DFT results

According to PW91, a sheet of LiSbBr4 (remark: doubtful) has a harmonic average of the effective mass of holes over crystal directions of 1.034 mₑ.
According to PBE, Sc4Ir7Co (C2/m) has a density of states within about 0.4 eV of the Fermi energy of 0.837 states/eV per atom.
At the PBE+D3 level, Ge3Si3N8 (Imm2) (+3% biaxial strain in the (001) plane, other dimensions held) shows an average electron effective mass of 0.39 mₑ.
According to HSE06, TaVO5 (Pm) has a calculated band gap Eg of 1.9 eV.
At the r²SCAN+D3(BJ)-ATM level, NbYO4 (P-4m2) shows a minimum optical phonon frequency ω_min at the Γ point (imaginary modes negative) of -203.9 cm⁻¹.
At the r²SCAN0 level, TiO2-II (uniaxial [001] strain of -1.5%) shows a calculated band gap Eg of 5.4 eV. Experimentally, TiO2 (Pbcn) has a band gap of 3.18 eV (powder, nanostructure, valence-loss EELS and UV-VIS diffuse reflectance).
At the MACE-MPA-0 (machine-learned potential) level, MoTa (Cmmm) shows an average volume per atom of 17 Å³ per atom.
At the PBE+D3(BJ) level, SbNbS4 (I-4) shows a harmonic average of the effective mass of holes over crystal directions of 0.495 mₑ.